First-principles data

According to r²SCAN, HfZrIr4Ga2 in Cmmm has a volume of 15.7 Å³/atom.
At the DFT-LDA level, Br$_2$Cd in No. 156 shows a volume of 25.8 Å³/atom.
At the GGA-PBEsol level, Al$_3$Co$_2$Cu in No. 123 shows a volume of 11.8 Å³/atom.
At the GGA-PBEsol level, B$_3$Ca$_5$FO$_9$ in No. 8 (at 2 GPa) shows a volume of 12.2 Å³/atom. In experiments on B3Ca5FO9 (Cm) at ambient pressure, the volume is 12.59 Å³/atom (diffraction).
At the PET-OMAD-S (machine-learned potential) level, delta-NW in No. 187 shows a volume of 10.1 Å³/atom. Experimentally, it has a volume of 10.23 Å³/atom (diffraction).
At the SevenNet-0 (machine-learned potential) level, Al$_3$AsGa$_2$P$_4$ in No. 44 (biaxial ε$_∥$ = +2.4%, (010) plane) shows a volume of 21.9 Å³/atom.
At the revTPSS level, CuLaSi in No. 187 shows a volume of 20.8 Å³/atom. As measured, CuLaSi (P63/mmc) has a volume of 21.41 Å³/atom (diffraction).
According to mBEEF, CaIr$_2$Zr$_2$ in No. 139 (biaxial ε$_∥$ = -3%, (001) plane) has a volume of 21.4 Å³/atom.
At the GGA-PBEsol level, InFeF6 in P-1 shows a volume of 14.2 Å³/atom.
According to PET-MAD-S 1.6+D3(BJ) (machine-learned potential), InS in Pnnm (+1.6% biaxial strain in the (001) plane) has a volume of 24.5 Å³/atom. Measurements on unstrained InS (Pnnm) find a volume of 23.29 Å³/atom (diffraction).
According to r2SCAN+SOC, Al$_4$Cu$_4$Mo$_3$V in No. 107 (at 4 GPa) has a volume of 13.5 Å³/atom.
According to DFT-LDA, AuZn$_2$Zr$_3$ in No. 123 has a volume of 17.7 Å³/atom.
According to GGA-PBEsol, AlCaGaLa in No. 216 has a volume of 25.2 Å³/atom.
According to EAM (force field), AgTaZr in No. 129 has a volume of 19.5 Å³/atom.
At the r2SCAN+rVV10 level, CdI2-type GeI$_2$ in No. 164 shows a volume of 35.6 Å³/atom. When GeI2 (P-6m2) is measured, the volume is 32.94 Å³/atom (diffraction).
At the SevenNet-0 (machine-learned potential) level, Co$_2$DyTi$_2$ in No. 139 (remark: doubtful: it relaxed to a cell whose proportions differ from the given one's by over 8%) shows a volume of 16.8 Å³/atom.
According to PET-MAD-S 1.6 (machine-learned potential), Li3YSc2S3Te3 in P31m has a volume of 24.8 Å³/atom.
According to HSE, ordered Sr$_{0.5}$Ca$_{0.5}$N$_2$ in No. 5 (under uniaxial strain of -1% in the [010] direction) has a volume of 14.1 Å³/atom.
According to vdW-DF2, IrRhTi$_4$ in No. 123 has a volume of 16.3 Å³/atom.
According to GGA-PBEsol, ordered Mg$_{0.5}$Zn$_{0.5}$O in No. 129 (at 3 GPa) has a volume of 9.4 Å³/atom.
At the HISS level, CuRh$_5$ in No. 123 (at 16 GPa) shows a volume of 12.5 Å³/atom.
At the GGA-PBEsol level, NbW$_3$ in No. 71 (at 8 GPa) shows a volume of 15.6 Å³/atom.
According to GGA-PBEsol, AlAs$_3$Ga$_3$P in No. 25 (biaxial ε$_∥$ = +1%, (001) plane) has a volume of 22.3 Å³/atom.
At the HSE level, AsCuS in No. 164 shows a volume of 19.5 Å³/atom. As measured, AsCuS (Pnma) has a volume of 19.35 Å³/atom (298 K, diffraction).